First-principles data

crystal & space group & case & method & remark & result & experiment \\
\hline
monoclinic ZrPt$_2$CoSi$_4$ & #6 & - & PET-OMat-S (machine-learned potential) & - & volume 15.1 Å³/atom & - \\
monoclinic Ti$_3$VSi$_3$Ge & #6 & - & PET-OMat-S (machine-learned potential) & - & volume 14.9 Å³/atom & - \\
tetragonal Mg$_2$CdPI$_2$Cl & #123 & - & GGA-PBE & - & density of states N(E) averaged over approximately E$_F$ ± 0.2 eV 0.099 states/eV per atom; G$_{VRH}$ 23.19 GPa; Hill-averaged Young's modulus 58.71 GPa; second-order elastic constant C$_{11}$ 80.05 GPa; second-order elastic constant C$_{12}$ 28.94 GPa; second-order elastic constant C$_{13}$ 21.18 GPa & - \\
trigonal Pt$_2$In$_3$ & #164 & - & GGA-PBEsol & - & volume 19.8 Å³/atom & - \\
orthorhombic BaSrHfSnO$_6$ & #47 & under uniaxial strain of -0.8% in the [010] direction & r2SCAN meta-GGA & - & theoretical E$_g$ (direct) 4.400 eV & - \\
hexagonal InBN$_2$ & #187 & - & r2SCAN+rVV10 & - & mass density 4.517 g/cm^3; avg. NN distance r$_{NN}$ 1.872 Å; cell parameter a 3.243 Å; average of the 3 shortest interatomic distances from the In site 1.872 Å & - \\
cubic BaFeO$_3$ & #221 & FM & GGA-PBEsol & - & volume 11.7 Å³/atom & BaFeO3 (R3m): volume = 13.08 Å³/atom (293 K, diffraction) \\
Heusler Ni2MnGe & Fm-3m & - & LDA (VWN) & - & magnetic moment 0.96 μB/atom & - \\
CuO & - & freestanding sheet, constrained to the SnO lattice & GGA-PBE & - & E$_{vac}$ − E$_F$ 4.51 eV & - \\
trigonal W$_5$MoN$_6$ & #156 & shear strain of +2.25% between the [0001] and [1-100] directions & GGA-PBEsol & - & avg. NN distance r$_{NN}$ 1.986 Å; minimum first-shell coordination distance d$_{min}$ of N 1.974 Å; distance from nitrogen to the furthest atom in its first coordination sphere 2.078 Å & - \\
orthorhombic Bi$_2$Ga$_2$Al$_2$Se$_9$ & #55 & - & GGA-PBE & doubtful: it includes the strain energy of another functional's geometry & E$_f$ -0.46 eV/atom & - \\
tetragonal BiSc$_2$InN$_4$ & #123 & - & r2SCAN meta-GGA & - & density of states N(E) averaged over approximately E$_F$ ± 0.2 eV 0.114 states/eV per atom & - \\
trigonal PbVNAs & #156 & - & GGA-PBE & - & E$_f$ -0.16 eV/atom & - \\
Ga$_4$N$_3$Cl$_3$ & - & freestanding sheet & HSE06@PBE & doubtful & valence band maximum below the vacuum level 7.47 eV & - \\
L12 FePt$_3$ & #221 & - & AM05 & not the ground state & theoretical E$_{gap}$ 0.00 eV & - \\
tetragonal FeCo$_6$Pt$_7$ & #123 & at p = 2.5 GPa & GGA-PBE & - & theoretical E$_{gap}$ 0.00 eV & - \\
Cu & - & at p = 16 GPa & GGA-PBEsol & - & density of states N(E) averaged over approximately E$_F$ ± 0.2 eV 0.281 states/eV per atom; average Fermi velocity 11.23 10⁵ m/s; melting point 1963 K & Cu (Fm-3m) at ambient pressure: melting point = 1083 °C (annealed) \\
HfTiO4 & Pmmm & +1.5% uniaxial strain along [010], other dimensions held & PET-OMat-S (machine-learned potential) & - & ΔE vs. the undeformed cell 3.377 meV atom⁻¹; uniaxial normal stress (compression negative) 6.026 GPa & - \\
Sb2SeTe2 & - & sheet, +1.5% uniaxial strain along a shortest lattice vector, other dimensions held & WC & - & electron band mass 0.10 mₑ & - \\
cubic Eu$_3$Ir$_4$In$_4$ & #217 & - & PBE+U & - & theoretical k-mesh bandgap (can be wider than the actual bandgap, values under 0.1 eV given as 0) 0.00 eV & - \\
ZrO2 & P42/nmc & -3% uniaxial strain along [001] & HSE06@PBE & - & theoretical E$_{gap}$ 5.75 eV & unstrained ZrO2 (tetragonal, P42/nmc): band gap = 5.8 eV \\
orthorhombic CaI$_2$ & #58 & - & r2SCAN meta-GGA & - & volume 41.8 Å³/atom & - \\
tetragonal VMoN$_2$ & #123 & at p = 9 GPa & DFT-LDA & - & volume 8.9 Å³/atom & - \\
CoPt2Si6 & I4/mmm & on the lattice of CoNi2Si6 & SCAN & - & density of states N(E) averaged over approximately E$_F$ ± 0.2 eV 0.121 states/eV per atom & - \\
cubic SrHfO$_3$ & #221 & - & DFT-LDA & doubtful: it includes the strain energy of another functional's geometry & E$_f$ -3.67 eV/atom & SrHfO3 (Pnma): formation enthalpy = -1784 kJ/mol (298 K, Kubaschewski's thermochemical tables) \\
orthorhombic RuRhCo & #44 & - & r2SCAN meta-GGA & - & density of states N(E) averaged over approximately E$_F$ ± 0.2 eV 1.188 states/eV per atom; average Fermi velocity 3.261 10⁵ m/s; DOS spin polarization near E$_F$ -10.98 %; highest spin magnetic moment among all atomic sites 1.835 μB & - \\
MnSi12C2 & Imma & - & GGA-PBE & - & cell parameter a 7.617 Å; lattice constant b 10.32 Å; c-axis lattice parameter 11.18 Å & - \\
monoclinic GeSi$_5$ & #12 & under uniaxial strain of -3% in the [010] direction & GFN1-xTB (tight binding) & - & volume 22.1 Å³/atom & - \\
trigonal TaSn$_2$S$_3$Se$_3$ & #156 & - & optB88-vdW & - & density of states N(E) averaged over approximately E$_F$ ± 0.2 eV 0.289 states/eV per atom & - \\
CsBaI3 & Pm-3m & on the lattice of CsPbI3 & B3PW91 & - & theoretical E$_g$ (direct) 4.997 eV & - \\
PdNi6AgIn4 & Pmm2 & - & GGA-PBE & - & density of states N(E) averaged over approximately E$_F$ ± 0.4 eV 0.745 states/eV per atom & - \\
rhombohedral ordered Ge$_{0.9}$Si$_{0.1}$ & #160 & -1% isotropic strain within the (0001) plane & Tersoff (force field) & - & ΔE vs. the undeformed cell 2.680 meV atom⁻¹; avg. in-plane stress (+ = tension) -1.947 GPa & - \\